DFT results

crystal & space group & case & method & mean atomic volume [Å³ per atom] & measured \\
\hline
Ta3V & P2/m & +1.6% biaxial strain in the (001) plane & PET-OMAD-S (machine-learned potential) & 17 & - \\
rhombohedral AlInO₆Sn₂ & R3 & (0001) biaxial strain, ε = +1% & DFT (PBEsol) & 12 & - \\
tetragonal AlBi₂O₆Sc & P4/mmm & - & PET-OMAD-S (machine-learned potential) & 12 & - \\
Se & P3121 & - & PBEsol+D4 & 23 & volume 27.26 Å³/atom (diffraction) \\
orthorhombic Ag₂NiSn & Pmmn & under 20 GPa & DFT (PBE) & 15 & - \\
hexagonal ordered Hf₀.₅Zr₀.₅Ni₃ & P6̄m2 & - & MACE-MPA-0 (machine-learned potential) & 13 & - \\
orthorhombic Ge₂HfO₈Ta & C222 & - & DFT (PBE) & 13 & - \\
Au3Cu5Sn8 & Pm & +2% uniaxial strain along [001] & DFT (PBEsol) & 20 & - \\
cubic CGe₇ & P4̄3m & - & GFN1-xTB (tight binding) & 21 & - \\
trigonal ordered W₀.₅Mo₀.₅Se₂ & P3̄m1 & under 1.5 GPa & rev-vdW-DF2 & 20 & - \\
orthorhombic Ba₂O₉SrTi₃ & Cmmm & (001) biaxial strain, ε = +0.5% & MACE-MPA-0 (machine-learned potential) & 13 & - \\
LaIn2BO6 & R32 & - & DFT (PBE) & 13 & - \\